First-principles data

We ran r2SCAN on CsAgSn2 (Fd-3m) and found that its magnetic moment is 0.00 μB/atom.

When Ba2CuTe3 (P21/c) is calculated with r2SCAN, the theoretical density is 5.51 g/cm³, the formation energy with respect to competing phases is 23 meV/atom, the cohesive energy is 3.88 eV per atom and the total DOS at the Fermi energy is 0.18 per eV per atom.

When CuSiO3 (Pmma) is calculated with r2SCAN+U, the largest atomic magnetic moment is 0.72 Bohr magnetons, the magnetization is 0.00 T and the magnetic energy difference ΔE = E_other − E_FM (lowest-energy other order) is -7 meV per magnetic atom.

We ran r2SCAN on Zr3Ge2 (P4/mbm) and found that its mean atomic volume is 19.5 A^3/atom.

When Na4PbTi3(CN2)8 (R-3m) is calculated with r2SCAN (remark: the magnetic order is undecided), the largest atomic magnetic moment is 0.50 Bohr magnetons, the magnetization is 0.06 T, the magnitude of the spin polarization at the Fermi level is 100 % and the magnetic energy difference ΔE = E_other − E_FM (lowest-energy other order) is 0.0 meV per magnetic atom.

We ran r2SCAN on RuO2 (Pbcn) and found that its compression modulus is 251 GPa. In experiments on RuO2 (P42/mnm), the bulk modulus is 270 GPa (single crystal, high-pressure single-crystal X-ray diffraction).

When Mg2RuIn2 (Pn-3m) is calculated with r2SCAN, the theoretical density is 5.38 g/cm³ and the cohesive energy is 3.07 eV per atom.

We ran PBEsol on Li2CoN (Immm) and found that its shear modulus of elasticity is 50 GPa and its elastic modulus is 122 GPa.